Computed values

Formula  Symmetry  Case  experiment  Method  Remark  Result
TaV  No. 65  (1 1 1) surface  -  r2SCAN+rVV10  -  surface formation energy 2.72 J/m²
B19 AuCd  -  -  -  r2SCAN  -  magnetic moment per atom 0.00 Bohr magnetons per atom
Eu2Ir2I  No. 187  -  -  r2SCAN  the magnetic order is undecided  maximum local magnetic moment 6.79 Bohr magnetons; μ0M 1.06 T; abs(P(EF)) 86 %
HoInCl6  F222  -  -  r2SCAN+rVV10  4f moments left out  magnetic moment per atom 0.00 Bohr magnetons per atom
TlAsSe2  No. 1  -  TlAsSe2 (P21/c): volume = 27.29 Å³/atom (293 K, diffraction)  r2SCAN  -  atomic volume 29.9 Å3/atom
SmOs2B2  No. 70  (1 1 1) surface  -  PBE  -  activation energy for dissociative chemisorption of gaseous N2 (PBE) 0.40 eV; PBE energy barrier for N2 dissociation from the molecularly adsorbed state 1.39 eV; PBE E_ads of molecular N2 -1.36 eV; PBE dissociative adsorption energy of N2 with fragments on adjacent sites -1.23 eV
CsBaF3  No. 62  -  -  r2SCAN+rVV10  -  ΔEf -3.63 eV/atom
BaAgScTe3  No. 63  -  -  HSE06  -  computed smallest direct band-gap energy Eg,dir 1.37 eV
SnHBrI(CH3) as modeled  -  -  -  Quantum ESPRESSO (B86bPBE-XDM)  -  lattice energy 79.4 kJ/mol; Vm 89.8 cm³/mol
reidite (ZrSiO4)  -  -  -  r2SCAN  -  EST(h⁺) 0.44 eV; energy of the self-trapped hole level above the valence band maximum 1.43 eV
KBaSb  No. 194  -  -  HSE06  -  computed VBM–CBM gap 0.80 eV
Na8SnO6  No. 148  -  -  r2SCAN+rVV10  -  ρ 3.54 g/cm³; energy above the convex hull of competing phases 51 meV atom⁻¹; cohesive energy per atom 3.55 eV/atom
1T-Sc2CCl2  P-3m1  -  -  r2SCAN+rVV10  -  ρ 3.18 g/cm³; energy above the convex hull of competing phases -59 meV atom⁻¹; cohesive energy per atom 5.63 eV/atom
YbPtGa  No. 62  -  -  r2SCAN  -  atomic volume 19.2 Å3/atom
Ta2BeB3  No. 69  -  -  r2SCAN  -  magnetic moment per atom 0.00 Bohr magnetons per atom
YWN3  No. 161  (10-14) surface  -  r2SCAN  -  surface formation energy 1.62 J/m²
Li2BeS2  P-4m2  -  -  HSE06  -  computed smallest direct band-gap energy Eg,dir 3.67 eV
RbYO2  P63/mmc  -  -  r2SCAN  -  ΔEf -2.96 eV/atom
BaCe2Rh6  R-3m  -  -  PBE  -  ρ 10.07 g/cm³; energy above the convex hull of competing phases 47 meV atom⁻¹; cohesive energy per atom 5.50 eV/atom; DOS at the Fermi level 1.04 per eV per atom
Tl2O2(CO3)  No. 63  (0 0 1) surface  -  r2SCAN+rVV10  -  work function φ 6.43 eV
beryllium-doped GaP with a dopant concentration of 10^18.7 cm⁻³, grown at 500 °C and anion share 0.5  -  -  -  Ours   (r2SCAN)  -  log10 p (cm^-3) 18.69; acceptor binding energy 0.0392 eV; solute supersaturation Δμ -0.144 eV
NaAlS2  No. 122  -  -  r2SCAN+rVV10  -  ρ 2.14 g/cm³; cohesive energy per atom 4.17 eV/atom
Bi2ScO4Br  No. 123  -  -  r2SCAN  -  ρ 7.64 g/cm³; energy above the convex hull of competing phases 32 meV atom⁻¹; cohesive energy per atom 4.71 eV/atom
Rb3MoO4(OH)  No. 9  -  -  r2SCAN  -  EST(h⁺) 0.88 eV; energy of the self-trapped hole level above the valence band maximum 1.97 eV